PBEsol predicts that rutile (TiO2) ((001) biaxial strain, ε = -0.75%) has a frequency of the lowest Γ-point optical mode (negative values denote imaginary frequencies) of 91.81 cm⁻¹.

LDA gives Sn3N4 (space group P31c) a calculated minimum direct band gap of 0.397 eV. Experiment gives Sn3N4 (γ, spinel, Fd-3m) a band gap of 1.55 eV.

r²SCAN+rVV10 predicts that SnSSe (space group R3m) (fixed WSSe cell) has a calculated band gap of 0.0 eV. When SnSSe (alloy, P-3m1) is measured, the band gap is 1.59 eV (nanostructure, diffuse reflectance).

r2SCAN gives InI (space group Cmcm) (at 1.5 GPa) a longest I–X distance (X = first-shell neighbor) of 3.401 angstrom and a relative volume variation of -7.508 %.

rigid-ion Morse (force field) predicts that SrAl4O7 (space group C2/c) has a volume of 13 Å³/atom. In experiments on SrAl4O7 (C2/c), the volume is 13.03 Å³/atom (diffraction).

PBE predicts that Ga5AlP6 (space group Cm) has a m_h* (harmonic average over directions) of 0.224 m0.

GW (G₀W₀@PBEsol) gives half-Heusler HfNiSn (space group F-43m) (ε_[111] = -1.5%, uniaxial) a calculated minimum direct band gap of 1.748 eV.

PBEsol predicts that zinc-blende GeC (space group F-43m) (+1% biaxial strain in the (001) plane) (remark: without LO-TO splitting) has a highest Γ-point phonon frequency of 651 cm⁻¹.

PBEsol+D3(BJ) predicts that ordered CdS0.4Se0.4Te0.2 (space group I-4m2) has a calculated band gap of 0.3 eV.

PBE gives PbSnCl4 (space group R-3m) ((11-20) biaxial strain, ε = -2.4%) a unit-cell parameter c of 23.71 angstrom, a density ρ of 4.590 g cm⁻³, a mean nearest-neighbour (NN) spacing of 2.966 angstrom, a shortest bond length from Sn to its first coordination sphere of 2.954 angstrom, a longest Sn–X distance (X = first-shell neighbor) of 3.051 angstrom and a strain along the (11-20) plane normal of 2.839 %.

PBEsol gives Cd4SSe2Te (space group P3m1) a shear modulus (VRH average) of 14.02 GPa, a VRH Young's modulus of 38.45 GPa, a c11 of 69.04 GPa, a c12 of 42.47 GPa, a c13 of 36.14 GPa and a c33 of 79.65 GPa.

GW (G₀W₀@LDA) predicts that SnSiO4 (space group Cmmm) has a calculated minimum direct band gap of 4.635 eV.